Calculated properties

crystal  symmetry  case  functional  remark  top optical phonon [cm⁻¹]  expt.
Y4C2SbP  P-6m2  -  GGA-PBEsol  without LO-TO splitting  486  -
Cu3Au-type Pt₃V  -  -  HSE  without LO-TO splitting  203  -
rhombohedral NbKO₃  R3m  -  HSE  without LO-TO splitting  616  highest zone-centre phonon = 600 cm⁻¹ (A1(TO) frequency)
AlMo  Pm3̄m  -  HSEsol  without LO-TO splitting  337  -
wurtzite CdTe  P6₃mc  -  GGA-PBEsol  without LO-TO splitting  143  CdTe (F-43m): highest zone-centre phonon = 141 cm⁻¹ (Raman scattering)
ZnAgLi₂  P4/mmm  6 GPa  SOGGA  without LO-TO splitting  468  -
Sc5Al3N8  R-3m  -  r²SCAN  without LO-TO splitting  752  -
NiCuAg₈  Cmmm  biaxially strained by -1.5% in the (001) plane  EAM (force field)  without LO-TO splitting  202  -
TiAg₂ZnS₄  I4̄  -  MACE-MPA-0 (machine-learned potential)  without LO-TO splitting  366  -
ZnHgSSe  R3m  biaxially strained by -0.5% in the (0001) plane  GGA-PBEsol  without LO-TO splitting  294  -
GaW₂C  P6₃/mmc  -  HSE  without LO-TO splitting  652  -
CdPd₇  Fm3̄m  ε = +2.4% along [110], all other strain components zero  GGA-PBEsol  without LO-TO splitting  220  -